At the HSE06 level, BiPO4 (P2_1/m) shows a computed direct band gap of 5.58 eV. At the r2SCAN level, the (112) surface of D023 MnPd3 (I4/mmm) shows a surface energy per unit area of 1.7 J/m2. According to r2SCAN, Hf3Co4Si4 (Immm) has a bulk modulus B of 188 GPa. Experiment gives HgCd4Te5 (alloy, F-43m) a band gap of 1.05 eV (300 K, optical transmission). At the HSE06+D3 level, HgCd4Te5 (R3m) shows a computed direct band gap of 1.13 eV, a ρ_calc of 6.38 g/cm3 and a decomposition energy (negative if stable) of 2 meV atom⁻¹. According to r2SCAN, the (103) surface of HfCo2B2 (I4/mmm) (no spin) has a surface energy per unit area of 2.9 J/m2. According to HSE06, LiBH3 (C2/m) has a computed band gap of 6.2 eV. According to HSE06, Be4Te3Se (I-42m) has a computed direct band gap of 2.76 eV. According to r²SCAN+rVV10, Ba2PBr (R-3m) has a bulk modulus B of 31 GPa. At the r²SCAN+rVV10 level, SnF4 (I4/mmm) shows an elastic shear modulus of 45 GPa and a modulus of elasticity of 109 GPa. According to r2SCAN, a (40-3)-oriented surface of SrMg3GeN4 (Cm) (remark: may be polar) has a surface energy per unit area of 1.4 J/m2. According to r2SCAN, chalcopyrite BeGeAs2 has a bulk modulus B of 77 GPa. At the r²SCAN+U+rVV10 level, Ba2Cu2O5 (barium copper oxide) (Pna2_1) shows an elastic shear modulus of 19 GPa and a modulus of elasticity of 49 GPa.